formula	symmetry	case	functional	remark	result	experimental value
Mo₄Ta₃	No. 166	(0001) face, 19.5 Å film	HISS	-	calculated VBM–CBM gap 0.00 eV	-
Ti₂LaKO₆	No. 12	sulfur incorporated on the oxygen sublattice (S_O) (4-fold site), 1 in 18	HSE06	-	calculated maximum gap around the Fermi energy 4.495 eV; calculated energy of the lowest unoccupied state relative to the highest occupied state 4.495 eV	-
Fe₅Cr₄	No. 139	(100) face, 8.3 Å film	r2SCAN	doubtful	workfunction 3.89 eV	-
Sr5Pb3O8	Imm2	-	vdW-DF-C09	doubtful: it includes the strain energy of another functional's geometry	energy relative to the composition-weighted average of PbO and SrO in their Pbcm forms -9.283 meV per atom	-
Pt₈Ir	No. 139	(001) face, 3.9 Å film	r2SCAN+SOC	doubtful: it includes the strain energy of another functional's geometry	γ_surf 2.10 J/m2	-
In₂NiLu	No. 63	-	MACE-MPA-0 (machine-learned potential)	-	atomic volume 20.1 Å³ per atom	-
Bi₂Sc₂K₂Se	No. 139	neutral selenium monovacancy (V_Se), 35-atom cell, from the pure elements	r2SCAN+rVV10+SOC	-	E_form 3.78 eV	-
Ga₃Co₂Mn	No. 123	-	r2SCAN	-	a-axis lattice constant 2.788 Å; lattice constant c 9.519 Å	-
ZnCuScMg	No. 216	-	PET-OMat-S (machine-learned potential)	-	lowest zone-center optical phonon frequency (negative if imaginary) 103.7 cm^-1	-
Pd₂SrP₄	No. 139	-	optB88-vdW	-	average DOS within approximately ±0.4 eV of the Fermi level 0.235 states/eV per atom	-
Li₂S	No. 194	(112̄0) face, 3.9 Å film	LDA	-	EA 1.96 eV	-
Ni₇Co₅Fe₄	No. 10	zinc incorporated on the iron sublattice (Zn_Fe) (site 4 of 4), 1 in 8	r2SCAN	-	substitution energy E_sub 0.36 eV	-
AgRhP₂O₈	No. 12	-	PBEsol	-	average DOS within approximately ±0.4 eV of the Fermi level 0.500 states/eV per atom; spin polarization near EF -2.20 %; largest local spin magnetic moment μ_spin 0.137 Bohr magnetons	-
CoGeTe	No. 61	-	r2SCAN	-	a-axis lattice constant 6.169 Å; unit-cell edge length b 6.210 Å; lattice constant c 11.12 Å	a = 6.193, b = 6.233, c = 11.129 Å (cell quoted from ICSD 419780, on the paper's own axes)
AlMg₃Sr₄	No. 123	(110) face, 14.3 Å film	vdW-DF3-opt2	-	calculated VBM–CBM gap 0.00 eV	-
Sn₂NbS₆	No. 148	neutral interstitial lithium atom (Liᵢ), 36-atom cell	vdW-DF	-	average DOS within approximately ±0.4 eV of the Fermi level 0.251 states/eV per atom	-
RhMn₃	No. 221	-	WC	-	average DOS within approximately ±0.2 eV of the Fermi level 1.448 states/eV per atom; mean Fermi speed 3.134 10⁵ m/s	-
Bi₂AsS	No. 166	(112̄0) face, 6.0 Å film	HSE12s+SOC	-	calculated VBM–CBM gap 0.00 eV	-
ZrTiCrN₃	No. 107	-	PBEsol	-	average DOS within approximately ±0.4 eV of the Fermi level 0.383 states/eV per atom; spin polarization near EF -6.47 %; largest local spin magnetic moment μ_spin 2.058 Bohr magnetons	-
Sc₂C	No. 166	(101̄1) face, 14.1 Å film	BEEF-vdW	doubtful: it includes the strain energy of another functional's geometry	γ_surf 1.51 J/m2	-
GaFe₅	No. 12	(100) face, 10.4 Å film	HSE06	-	calculated VBM–CBM gap 0.00 eV	-
AuCuBa₂As₂	No. 12	-	MACE-MPA-0 (machine-learned potential)	-	arithmetic mean of the Voigt and Reuss shear moduli 31.78 GPa; aggregate Young's modulus Y (VRH) 78.43 GPa; highest zone-center phonon frequency of the computed cell 157.0 cm^-1; energy relative to the composition-weighted average of BaCuAs and BaAuAs in their P63/mmc forms 3.093 meV per atom; Hill-averaged Poisson ratio 0.234; polycrystalline P-wave velocity 3.609 km/s	-
In₂GaN₃	No. 44	-	r2SCAN	-	electron effective mass 0.05 m_0	-
Ti₃Zr₂N₅	No. 71	(010) face, 6.6 Å film	r2SCAN	-	γ_surf 1.48 J/m2	-
Ti₁₀BC₅Si₄	No. 10	-	PBEsol	-	E_form -0.85 eV/atom	-
NbScSr₂O₆	No. 14	(010) face, 8.5 Å film	PBEsol	-	γ_surf 1.24 J/m2	-
Ga₃TeSeS	-	ultrathin sheet	HSE06	-	calculated maximum gap around the Fermi energy 2.364 eV; calculated energy of the lowest unoccupied state relative to the highest occupied state 2.364 eV	-
Cs2PbSn2Te4	C2/m	neutral Pb interstitial, 27-atom cell, from the pure elements	r2SCAN-L	doubtful: it includes the strain energy of another functional's geometry	E_form 1.25 eV	-
CuYBaS₃	No. 63	lead incorporated on the copper sublattice (Pb_Cu), 1 in 6	AM05	-	calculated maximum gap around the Fermi energy 1.064 eV; calculated energy of the lowest unoccupied state relative to the highest occupied state 0.000 eV	-
WAlO4	Cmmm	(100) surface, 6.3 Å film	PBEsol	-	average DOS within approximately ±0.2 eV of the Fermi level 0.158 states/eV per atom	-
Ru₂NbTi	No. 123	-	r2SCAN	-	average DOS within approximately ±0.4 eV of the Fermi level 0.752 states/eV per atom	-
SnAg₈	No. 139	(001) face, 8.1 Å film	r2SCAN+SOC	doubtful	average DOS within approximately ±0.2 eV of the Fermi level 0.213 states/eV per atom	-